Computed values

Task: estimate the PBE0@PBE result for MoO9W2 (Cmmm) (+2% uniaxial strain along [100]).
Answer: theoretical smallest direct gap 3.056 eV

Task: estimate the r²SCAN result for HfS4V (P-6m2) (no spin) (remark: doubtful: it includes the strain energy of another functional's geometry).
Answer: energy relative to the ferromagnetic start 193.5 meV per V atom

Q: What does optB88-vdW give for beta-Hg (I4/mmm) (remark: doubtful: it relaxed to a cell whose proportions differ from the given one's by over 8%)?
A: The bulk modulus is 14 GPa.
Experiment gives Hg (solid, R-3m) a bulk modulus of 38.2 GPa (solid, below room temperature).

Task: estimate the r²SCAN result for wurtzite MgO (P63mc) (on the lattice of ZnO).
Answer: shear modulus (Hill average) 54.50 GPa, Young's modulus (Hill average) 142.8 GPa, elastic constant C11 207.9 GPa, elastic constant C12 100.2 GPa and elastic constant C13 83.67 GPa
Experimentally, unstrained MgO (Fm-3m) has a shear modulus of 128 GPa (recommended reference value G0, fully dense). Experimentally, unstrained MgO (rock-salt, Fm-3m) has a Young's modulus of 300 GPa.

Task: estimate the r²SCAN result for NbO3Pb (Pm-3m) (remark: doubtful: it includes the strain energy of another functional's geometry).
Answer: energy of formation -2.1 eV/atom

Q: What does PBE+U give for EuGa5HoPd3 (Cmc21)?
A: The lattice constant a is 4.378 Å, the lattice constant b is 25.48 Å and the lattice constant c is 6.846 Å.

Task: estimate the PBE result for KLaO6Ti2 (Fm-3m) (on the lattice of KLaHf2O6).
Answer: shear modulus (Hill average) 65.12 GPa, Young's modulus (Hill average) 156.2 GPa, elastic constant C11 151.7 GPa, elastic constant C12 54.14 GPa and elastic constant C44 79.01 GPa

Q: What does PBE give for Rb2Sn2O3 (R-3m) (+1% biaxial strain in the (0001) plane)?
A: The strain normal to the (0001) plane is -0.224 %.

Task: estimate the PBE result for CrB-type CaSi (Cmcm).
Answer: energy of formation -0.5 eV/atom
In experiments on it, the formation enthalpy is -99.2 kJ/mol, or -0.514 eV per atom (give or take 0.023, at 298 K, from vapour pressures by Knudsen effusion).

Task: estimate the AM05 result for CuZn4 (C2/m) (+1% uniaxial strain along [100]).
Answer: density of states within about 0.2 eV of the Fermi level 0.175 states/eV per atom

Q: What does PBEsol+D3 give for CaO4Sr (C2/m) (remark: doubtful: it includes the strain energy of another functional's geometry)?
A: The energy of formation is -2.2 eV/atom.

Task: estimate the PBEsol result for Na2BiSbO6 (R3).
Answer: density 6.327 g/cm³, mean distance to the nearest neighbour 2.059 Å, lattice constant a 5.595 Å, lattice constant c 13.73 Å and mean distance from the Sb site to its 6 nearest neighbours 1.992 Å